Calculated properties

Formula	Symmetry	System	experimental value	Theory	Remark	Result
MgNi2GaGe	P3m1	(0001) surface, no spin	-	r2SCAN	-	surface energy 1.4 J/m2
rock-salt hafnium monocarbide	-	-	-	r2SCAN	-	computed band gap 0.0 eV
trigonal LaNiSbO6	No. 149	-	-	r2SCAN+rVV10	-	volume 13 Å³/atom
CH3|Ge1Si1|H at +0.9% strain with 16.5×10¹² holes per cm²	-	-	-	r2SCAN	-	Stark shift of the gap 21 meV
tetragonal TiSiSe	No. 139	-	-	HSE06	-	computed band gap 0.0 eV
rhombohedral La2LuScO6	No. 146	(02-21) face	-	r2SCAN	-	surface energy 1.3 J/m2
hexagonal Rh3B2Bi	No. 187	-	-	r2SCAN+rVV10	-	volume 13 Å³/atom
Si(111) surface with 2/3 ML CH3 and 1/3 ML Br	-	-	-	our DFT code (r2SCAN)	-	ionisation potential 4.71 eV; electron affinity 3.95 eV
beta-vanadia	-	-	V2O5 (Pmmn): volume = 12.80 Å³/atom (292 K, diffraction)	r2SCAN+rVV10	-	volume 11 Å³/atom
LiErO2	P21/c	-	-	HSE06	4f levels left out	computed least direct gap 5.87 eV
crystal of ZnTe grown at anion share 1 and a temperature of 770 °C, with lithium doping of 10^17.27 per cm³	-	-	-	VASP (PBEsol with hybrid band edges)	-	log10 of the holes per cm³ 17.36; log10 of the compensating charge per cm³ 15.47; log10 of the solubility per cm³ 20.61; supersaturation -0.714 eV
monoclinic PbLaSnF7	No. 8	-	-	r2SCAN	-	density 6.30 g/cm³; energy above competing phases 47 meV/atom
Eu2Co2SiN	Immm	-	-	r2SCAN	the magnetic order is undecided	largest atomic moment 6.59 μB; magnetisation 1.32 T; size of the spin polarisation at Fermi level 64 %; lead of parallel spins over the best other order -9 meV per magnetic atom
spinel cadmium thioaluminate	-	H interstitial defect	-	the study of a defect in HSE06 (on r2SCAN+rVV10's structures)	-	defect's donor level by HSE06, below the conduction-band bottom 1.06 eV; defect's acceptor level by HSE06, above the valence-band top 2.47 eV; defect's deepest level by HSE06, from the nearer band edge 1.06 eV
HO–Si–CH2–Si(O)–OH surface dimer under −1% strain	-	-	-	PBE	-	strain and crowding energy 0.71 eV per dimer; ionisation energy 5.18 eV
cubic YMgCu4	No. 216	-	-	r2SCAN	-	density 6.62 g/cm³; energy above competing phases -39 meV/atom; states at Fermi level 0.39 per eV per atom
monoclinic GaAlO3	C2/m	-	GaAlO3 (alloy, R-3c): band gap = 6.45 eV (film, XPS energy-loss onset)	HSE06	-	computed band gap 5.1 eV
CsCaP	R-3m	-	-	HSE06	-	computed band gap 1.9 eV
monoclinic Hg2PCl2	No. 14	-	-	r2SCAN	-	net magnetic moment 0.0 μB/atom
cubic Y8Sb7	No. 225	-	-	r2SCAN	-	volume 31 Å³/atom
cubic La3Y	No. 221	-	-	PBE	-	net magnetic moment 0.0 μB/atom
BaPd2	P6/mmm	(10-12) surface	-	PBE	-	surface energy 0.8 J/m2
tetragonal Ba4Bi2Te	No. 122	-	-	HSE06	-	computed least direct gap 1.45 eV
diamond (C), doped with 10^19 cm⁻³ B and 10^18.5 cm⁻³ N, grown at 1300 °C with 10^0 bar of hydrogen	-	-	-	VASP (PBEsol with hybrid band edges)	hydrogen from H2 or its compound with the anion, whichever gives it the lower chemical potential	log10 of the holes per cm³ 16.43; log10 of the compensating charge per cm³ 15.49; log10 of the solubility per cm³ 14.80; supersaturation 0.578 eV
gallium-doped Ge–15% Si alloy grown at 575 °C with a dopant concentration of 10^19.8 cm⁻³	-	-	-	HSE (25% exact exchange in Si, 33% in Ge) defect energies with mass action	an upper limit	log10 of the compensating charge per cm³ 12
MoSi2-type Zr2Pd	No. 139	(001) face	-	r2SCAN+rVV10	-	surface energy 1.9 J/m2
trigonal LiTiON	No. 164	-	-	HSE06	-	computed least direct gap 2.65 eV
cubic Au2ZrSn	No. 225	-	-	r2SCAN	-	density 12.55 g/cm³; cohesive energy 4.30 eV/atom; states at Fermi level 0.349 per eV per atom
hexagonal CsLi4Pt8	No. 187	-	-	PBE	-	density 10.57 g/cm³; cohesive energy 4.42 eV/atom; states at Fermi level 0.28 per eV per atom
thenardite-type silver(I) sulfate	-	N on the O site	-	r2SCAN, against HSE06's band edges	-	defect's donor level, below the conduction-band bottom 2.15 eV; dopant's acceptor level above the valence-band top 1.49 eV; defect's deepest level, from the nearer band edge 1.49 eV
5 µm of 2H-AlGaN2, doped to 2.3e16 cm⁻³	-	-	-	PBEsol	-	energy above the binaries 7.9 meV per atom
Pa3Ir	Pm-3m	-	-	PBE	-	volume 23 Å³/atom